When calcite-type chromium orthoborate is calculated with r²SCAN, the modulus of rigidity (G) is 125 GPa and the elastic modulus is 314 GPa. We ran r²SCAN on Zr2TaNb6Pb [P4/mmm] (no spin) and found that its volume is 19.9 Å^3/atom. When the (0001) facet of InSn₄ [P6/mmm, No. 191] is calculated with GGA-PBEsol, the E_surf is 0.46 J m-2. When ThTl₃ [Pm3̄m, No. 221] is calculated with anisotropic Eliashberg theory in PBEsol, with spin-orbit coupling, the superconducting transition temperature from anisotropic Eliashberg theory including spin-orbit coupling is 1.0 K. We ran HSE06, on the structure from r2SCAN+rVV10, of the electrons alone, at long wavelengths on stannous telluride [Pnma, No. 62] and found that its Δn (HSE06) is 0.682 and its n (HSE06) is 4.387. Experiment gives SnTe (rock salt, Fm-3m) a refractive index of 6.5 (300 K). We ran r²SCAN on the (001) facet of TlAuS [Pmma, No. 51] and found that its E_surf is 0.30 J m-2. We ran r²SCAN on the (101) facet of Rb₂CdZn₂GeTe₆ [P2₁2₁2₁, No. 19] and found that its ionisation energy is 4.72 eV. When Cs₄Fe₃AuAl₃H₁₈ [R3, No. 146] is calculated with r2SCAN+rVV10, the ΔHf is -0.23 eV atom⁻¹. We ran r²SCAN on Ca₈Mg₂NiPt [P4̄m2, No. 115] and found that its B0 is 31 GPa. We ran r2SCANh on Lu2Ge2O7 [C2/m] and found that its calculated min. direct gap is 5.51 eV, its density is 6.79 g/cc and its decomposition energy (negative if stable) is 23 meV/atom. We ran r²SCAN on YSiS [P4/nmm] and found that its volume is 20.2 Å^3/atom. We ran r²SCAN on L21 Fe₂TaGa and found that its density is 11.30 g/cc, its E_coh is 5.18 eV atom⁻¹ and its Fermi-level density of states is 0.399 per eV per atom. We ran r²SCAN on RbAuGe₂Cl₆ [Pa3̄, No. 205] and found that its net spin moment is 0.00 μB per atom. We ran r²SCAN on RePt₂ [P6₃/mmc, No. 194] and found that its volume is 15.0 Å^3/atom. When NaCaN₄ [I4₁/amd, No. 141] is calculated with r²SCAN, the calculated bandgap is 0.00 eV. We ran r2SCAN+U on the (100) facet of ZnFeO(PO₄) [Cc, No. 9] and found that its E_surf is 0.38 J m-2. When yttrium tungstate [P1̄, No. 2] (gap: HSE06, wavelength: 420, thickness: 500) is calculated with r²SCAN, the calculated EP at the smallest direct gap is 0.03 eV. When Cs₂In₂O₃ [Pnc2, No. 30] is calculated with HSE, the calculated min. direct gap is 2.44 eV. We ran r²SCAN on CuB3SeS3 [C2/m] and found that its B0 is 89 GPa. When the (011̄) facet of Bi₈TiF₆ [P1, No. 1] is calculated with r²SCAN (remark: perhaps lowered by a distortion), the E_surf is 0.12 J m-2. We ran r²SCAN on half-Heusler yttrium palladium bismuthide [F4̄3m, No. 216] and found that its modulus of rigidity (G) is 42 GPa and its elastic modulus is 108 GPa. We ran G₀W₀@r2SCAN (with r2SCAN's spin-orbit coupling added) on Tl2Si2O5 [Pbcn] and found that its calculated smallest direct gap from G0W0 with spin-orbit coupling is 4.43 eV and its calculated difference between the direct and fundamental band gaps (G0W0+SOC) is 0.20 eV. When ordered In₀.₂₅Ga₀.₇₅N [Pmn2₁, No. 31] is calculated with Boltzmann equation in r2SCAN, the fractional contribution of intermode tunnelling to κph at T = 300 K from the phonon Boltzmann equation in r2SCAN is 0.00 %, the lattice thermal conductivity anisotropy ratio κ_max/κ_min at 300 K (BTE, r2SCAN) is 1.22, the minimum over directions of the lattice thermal conductivity κl at 300 K from r2SCAN Boltzmann transport is 67.63 W/m-K, the mean phonon Γ/ω at 300 K (r2SCAN BTE) is 0.20 % and the κl,avg at T = 300 K (r²SCAN) is 75.6 W/m-K. Experimentally, In0.25Ga0.75N (alloy, P63mc) has a thermal conductivity of 2.8 W/(m K) (film, 608 nm, 295 K, time-domain thermoreflectance). We ran r²SCAN on Sr₃PbO₄ [I4̄3m, No. 217] and found that its net spin moment is 0.00 μB per atom.